r²SCAN predicts that InVNb6 [Pm-3] has a bulk modulus of 166 GPa. r²SCAN gives Fe6ScGe4 [R-3m] a bulk modulus of 140 GPa. r²SCAN gives LaNbGe3 [P63/mmc] a bulk modulus of 109 GPa. r²SCAN gives AuPdLaSi2 [I-4m2] a bulk modulus of 124 GPa. r²SCAN gives TiTa5Mn4 [P4/mmm] a bulk modulus of 225 GPa. r²SCAN predicts that RhMnP [P-62m] has a bulk modulus of 170 GPa. When it is measured, the bulk modulus is 213.5 GPa (high-pressure X-ray diffraction). r²SCAN predicts that Sc3HfZn4 [P4/mmm] has a bulk modulus of 92 GPa. r²SCAN predicts that RhTiSrP2 [I-4m2] has a bulk modulus of 81 GPa. r²SCAN gives Ir3Rh2Fe3 [Pmmm] a bulk modulus of 255 GPa. r²SCAN predicts that Sr6PdCu [R-3] has a bulk modulus of 17 GPa. r²SCAN gives Zr2MgLa [P4mm] a bulk modulus of 53 GPa. r²SCAN+rVV10 gives Sb2F7 [P21/m] a bulk modulus of 26 GPa. r²SCAN gives SnZn2Ca3 [Cmmm] a bulk modulus of 38 GPa. r²SCAN gives Sc2Pt3Al5 [Cmc21] a bulk modulus of 133 GPa. r²SCAN gives Zr2AgIn [P4/mmm] a bulk modulus of 106 GPa. r²SCAN predicts that NbNdNaKO5 [P4/nmm] has a bulk modulus of 83 GPa.